First-principles data

tetragonal B₂PN (P4̄m2); MACE-MPA-0 (machine-learned potential) (remark: doubtful: it relaxed to a cell whose proportions differ from the given one's by over 8%); elastic stiffness coefficient c44 133.7 GPa; ν_VRH 0.272; hardness (Vickers, empirical estimate) 13.51 GPa; polycrystalline longitudinal elastic wave velocity v_l 9.544 km s⁻¹; transverse sound velocity v_t of the polycrystalline aggregate 5.339 km s⁻¹; Debye temperature derived from elastic moduli 856.7 K
orthorhombic Lu₄Pd₃PtP₄ (Fmm2); SevenNet-0 (machine-learned potential); average volume per atom 18.3 Å^3/atom
monoclinic Zn₂HgSe₂Te (Cm); r²SCAN; enthalpy of formation -0.52 eV/atom
La2Rh (P-3m1); N12; average volume per atom 32.4 Å^3/atom
cubic Ba₂CdH₆ (Fm3̄m); vdW-DF3-opt2; lowest zone-center optical phonon frequency (negative if imaginary) 96.86 cm^-1
monoclinic Cs₂SrZn₂Se₂S₂ (C2/m); GGA-PBEsol; enthalpy of formation -1.26 eV/atom
stannite Cu₂MnSnS₄, +1.5% equibiaxial strain in (110); AM05; magnetic moment per atom 0.62 μB per atom [expt.: unstrained Cu2MnSnS4 (I-42m): saturation moment per atom 0.5875 μB (in a saturating field, 1.4 K, vibrating-sample magnetometry)]
tetragonal Y₄MnFeZn₂C₂ (I4/mmm); HSEsol; magnetic moment per atom 0.58 μB per atom
Ag3NbS4 (I-43m); GGA-PBEsol (remark: without LO-TO splitting); maximum zone-center phonon frequency (no LO-TO splitting) 385 cm^-1
anti-La2O3-type Mg₃Sb₂, uniaxial strain ε = +1% along [0001]; r²SCAN; a-axis lattice constant 4.559 angstrom; unit-cell edge length c 7.317 angstrom; crystal density 3.989 g/cm^3; avg. NN distance r_NN 2.881 angstrom; min. Sb–1NN distance 2.821 angstrom; maximum first-shell bond length around antimony 3.120 angstrom [expt.: unstrained Mg3Sb2 (D5_2, P-3m1): a = 4.573, c = 7.229 Å; unstrained Mg3Sb2 (hexagonal, P-3m1): density 3.99 g/cm³ (298 K)]
rhombohedral Na₂TiTeO₆ (R3), -1.6% equibiaxial strain in (0001); HSE06; lowest zone-center optical phonon frequency (negative if imaginary) 161.5 cm^-1
IrNi2GaB (P4/mmm); OFR2; average DOS within approximately ±0.2 eV of the Fermi level 0.529 states/eV per atom
tetragonal TiNi₂Si₂ (I4/mmm); optB86b-vdW; enthalpy of formation -0.63 eV/atom
tetragonal TiPtPdZn (I4̄m2), at the lattice parameters of ScPtPdZn; r²SCAN; average DOS within approximately ±0.2 eV of the Fermi level 0.529 states/eV per atom; average Fermi velocity 2.462 10⁵ m/s; Drude plasma energy ħω_p averaged over directions 2.364 eV; in-plane Drude plasma frequency 2.463 eV; ρ × λ (directional average) 28.34 10⁻¹⁶ Ω m²; bulk resistivity × MFP, basal plane 27.34 10⁻¹⁶ Ω m²
rhombohedral ordered Mg₀.₇₅Zn₀.₂₅O (R3̄m), uniaxial strain ε = +1.6% along [11̄00]; GGA-PBEsol; average volume per atom 9.5 Å^3/atom
tetragonal CsSrH₂F (P4/mmm); HSE06+BSE; index of refraction at 589 nm (excitons included) 1.932
tetragonal NbSiAs (P4/nmm); r²SCAN (remark: doubtful); c-axis unscreened plasma energy 1.912 eV; c-axis resistivity–mean free path product 67.00 10⁻¹⁶ Ω m²
Ti2RuMoN4 (P-6m2), on the lattice of Ti2NbMoN4; r2SCAN+SOC; average DOS within approximately ±0.2 eV of the Fermi level 0.572 states/eV per atom
orthorhombic ordered Cs₀.₇₅K₀.₂₅I (Cmmm); r2SCAN+D4; conduction-band effective mass 0.36 mₑ
trigonal YZr₂N₃ (P3̄m1); vdW-DF2; B_0 195 GPa
tetragonal MnAl (P4/mmm), under an applied pressure of 5 GPa; BEEF-vdW; average DOS within approximately ±0.2 eV of the Fermi level 0.974 states/eV per atom; average Fermi velocity 2.697 10⁵ m/s; spin polarization near the Fermi level -80.78 %; largest local spin magnetic moment μ_spin 1.863 μ_B [expt.: MnAl (τ, P4/mmm) at ambient pressure: ordered moment 1.94 μB (for Mn)]
cubic ordered Ba₀.₂₅Ca₀.₇₅Se (Pm3̄m); GW (G0W0 from r2SCAN); calculated E_gap 3.61 eV
orthorhombic MgGeZn₂O₄ (Pmm2); rVV10; crystal density 4.355 g/cm^3; avg. NN distance r_NN 2.001 angstrom; a-axis lattice constant 3.360 angstrom; unit-cell edge length b 7.085 angstrom; unit-cell edge length c 4.673 angstrom; average of the 4 shortest interatomic distances from the Ge site 2.107 angstrom
trigonal PSeCl (P3m1), at the lattice parameters of AsSeCl; PET-OMat-S+D3(BJ) (machine-learned potential); lowest zone-center optical phonon frequency (negative if imaginary) 49.82 cm^-1
trigonal Mo₂CuAl₉ (P312); PET-MAD-S 1.6 (machine-learned potential); elastic stiffness coefficient c44 89.40 GPa; ν_VRH 0.251
YTi2Ru3 (P4/mmm); GGA-PBEsol; enthalpy of formation -0.55 eV/atom
tetragonal AuAg (I4₁/amd); r²SCAN; average volume per atom 17.4 Å^3/atom
monoclinic In₂Se₃ (Cm); HSE06+D3(BJ); average volume per atom 24.7 Å^3/atom [expt.: In2Se3 (R-3m): volume 27.85 Å³/atom (diffraction)]
tetragonal YSeF (P4/nmm); r2SCAN+D3(BJ); lowest zone-center optical phonon frequency (negative if imaginary) 101.3 cm^-1; mean clamped-ion dielectric constant 6.169; n_avg (long-wavelength limit, mean over directions) 2.484
tetragonal NbCoGa₂ (P4/mmm), at the lattice parameters of VCoGa₂; WC; magnetic moment per atom 0.05 μB per atom
Ir5InAl4 (P4/mmm); GGA-PBEsol; B_0 231 GPa
rhombohedral Cr₃N₂ (R3̄m), -2.4% [11̄00] uniaxial strain, lateral dimensions fixed; r2SCAN+rVV10; average DOS within approximately ±0.2 eV of the Fermi level 0.670 states/eV per atom; strain energy 9.773 meV/atom; uniaxial stress σ (positive in tension) -15.55 GPa